DFT results

In the lab, LaCuO2 (R-3m) shows a highest zone-centre phonon of 652 cm⁻¹ (3-layer polytype, powder, Raman). With r2SCAN meta-GGA, we obtain for 3R-LaCuO2 (remark: without LO-TO splitting) a highest-frequency Γ mode without LO–TO splitting of 652 cm^-1.
Calculations on LiNi2IO6 in R3 with HSE06 hybrid DFT (remark: without LO-TO splitting) yield a highest-frequency Γ mode without LO–TO splitting of 715 cm^-1.
With DFT (PBEsol), we obtain for L12-ordered Ni3Co (remark: without LO-TO splitting) a highest-frequency Γ mode without LO–TO splitting of 290 cm^-1.
With DFT (PBEsol), we obtain for ScLiS2 in #166 (remark: without LO-TO splitting) a highest-frequency Γ mode without LO–TO splitting of 594 cm^-1.
With DFT (PBEsol), we obtain for Pb2GeSn in R-3m (remark: without LO-TO splitting) a highest-frequency Γ mode without LO–TO splitting of 225 cm^-1.
Calculations on hcp Ni in #194 with BEEF-vdW (remark: without LO-TO splitting) yield a highest-frequency Γ mode without LO–TO splitting of 279 cm^-1.
Calculations on Ga8P5Sb3 in Pm with DFT (PBEsol) (remark: without LO-TO splitting) yield a highest-frequency Γ mode without LO–TO splitting of 365 cm^-1.
With DFT (PBEsol), we obtain for IrSiTe in #14 (remark: without LO-TO splitting) a highest-frequency Γ mode without LO–TO splitting of 479 cm^-1.